Simulation summary

Task: estimate the PBEsol result for CsSbTe2 (R3m, no. 160) (remark: without LO-TO splitting).
Answer: ω_max(Γ) 151 1/cm

Q: What does PET-OMAD-S (machine-learned potential) give for BaMgSi (Pnma, no. 62) (remark: without LO-TO splitting)?
A: The ω_max(Γ) is 251 1/cm.

Q: What does HSE06 give for SnSe2 (I-42d) (-3% uniaxial strain along [110]) (remark: without LO-TO splitting)?
A: The ω_max(Γ) is 247 1/cm.

Q: What does PBEsol give for Mg2HgZn2Se5 (I-4m2, no. 119) (remark: without LO-TO splitting)?
A: The ω_max(Γ) is 328 1/cm.

Task: estimate the PBEsol result for RbAlIn2I6 (R3, no. 146) (remark: without LO-TO splitting).
Answer: ω_max(Γ) 223 1/cm

Task: estimate the r2SCAN+D3(BJ)-ATM result for BaGeAs2O8 (C2/m) (remark: without LO-TO splitting).
Answer: ω_max(Γ) 937 1/cm

Task: estimate the PBEsol result for Sr2CuInO3S (P4/nmm) (remark: without LO-TO splitting).
Answer: ω_max(Γ) 649 1/cm

Task: estimate the PBEsol result for WRuAg2 (Cmcm) (remark: without LO-TO splitting).
Answer: ω_max(Γ) 257 1/cm

Q: What does HSEsol+SOC give for Sc3Zn2Ga (P-3m1, no. 164) (remark: without LO-TO splitting)?
A: The ω_max(Γ) is 243 1/cm.

Task: estimate the PBEsol result for Sn2SiC (P3m1, no. 156) (+2% uniaxial strain along [0001]) (remark: without LO-TO splitting).
Answer: ω_max(Γ) 516 1/cm

Q: What does HSE06 give for MgY3O (Pm-3m, no. 221) (remark: without LO-TO splitting)?
A: The ω_max(Γ) is 352 1/cm.

Task: estimate the r²SCAN result for Sr3Mg2Cu2As4 (P-3m1, no. 164) (remark: without LO-TO splitting).
Answer: ω_max(Γ) 290 1/cm

Task: estimate the LDA result for Be2PdO4 (Cmmm, no. 65) (remark: without LO-TO splitting).
Answer: ω_max(Γ) 749 1/cm

Q: What does PBEsol give for WV2 (Fd-3m, no. 227) (remark: without LO-TO splitting)?
A: The ω_max(Γ) is 459 1/cm.

Task: estimate the PBEsol result for BaGe2 (P-3m1) (on the lattice of BaSi2) (remark: without LO-TO splitting).
Answer: ω_max(Γ) 252 1/cm

Task: estimate the PBEsol result for V2CSi (Pmn2_1, no. 31) (remark: without LO-TO splitting).
Answer: ω_max(Γ) 760 1/cm

Q: What does PBEsol give for RbKAs2F8 (C2, no. 5) (remark: without LO-TO splitting)?
A: The ω_max(Γ) is 626 1/cm.

Q: What does r²SCAN give for Al5P2As2Sb (R3m, no. 160) (at 3 GPa) (remark: without LO-TO splitting)?
A: The ω_max(Γ) is 472 1/cm.

Task: estimate the r²SCAN result for WRu3 (Pm-3m) (remark: without LO-TO splitting).
Answer: ω_max(Γ) 191 1/cm

Task: estimate the LDA result for Al3BN4 (P-43m) (at 6 GPa) (remark: without LO-TO splitting).
Answer: ω_max(Γ) 794 1/cm

Q: What does HSE06 give for GaAl2Sb3 (Immm, no. 71) (remark: without LO-TO splitting)?
A: The ω_max(Γ) is 233 1/cm.

Q: What does LDA give for MoZn2Al (P4/mmm, no. 123) (+3% shear strain between [100] and [001]) (remark: without LO-TO splitting)?
A: The ω_max(Γ) is 347 1/cm.

In the lab, unstrained CaMoO4 (I41/a) shows a highest zone-centre phonon of 877 cm⁻¹ (Raman spectroscopy).
Q: What does r²SCAN give for scheelite-type CaMoO4 (I41/a) (+1% biaxial strain in the (001) plane) (remark: without LO-TO splitting)?
A: The ω_max(Γ) is 891 1/cm.

Task: estimate the PBEsol result for Mg3SSe2 (Immm, no. 71) (remark: without LO-TO splitting).
Answer: ω_max(Γ) 261 1/cm

Q: What does r2SCAN+D3(BJ) give for Hf2SnS2Se4 (P3m1) (+2% uniaxial strain along [11-20]) (remark: without LO-TO splitting)?
A: The ω_max(Γ) is 326 1/cm.

Task: estimate the r²SCAN result for PbSi3Ge4 (Pm, no. 6) (remark: without LO-TO splitting).
Answer: ω_max(Γ) 454 1/cm

Q: What does r²SCAN give for CsScSe2 (R-3m) (remark: without LO-TO splitting)?
A: The ω_max(Γ) is 271 1/cm.

Q: What does PBEsol give for YGe3 (Cmcm, no. 63) (+1% uniaxial strain along [010]) (remark: without LO-TO splitting)?
A: The ω_max(Γ) is 247 1/cm.

Task: estimate the HSE06 result for Ba2LaTaO6 (R-3, no. 148) (+2.4% uniaxial strain along [1-100], other dimensions held) (remark: without LO-TO splitting).
Answer: ω_max(Γ) 773 1/cm

Task: estimate the HSE06+D3 result for GaSeI (C2/m) (remark: without LO-TO splitting).
Answer: ω_max(Γ) 290 1/cm

Q: What does PBEsol give for LiTlCl2 (Cmcm, no. 63) (+3% biaxial strain in the (010) plane) (remark: without LO-TO splitting)?
A: The ω_max(Γ) is 350 1/cm.

Q: What does PBEsol give for ordered In0.2Ga0.8P (I-4m2, no. 119) (on the lattice of InGa4As5) (remark: without LO-TO splitting)?
A: The ω_max(Γ) is 330 1/cm.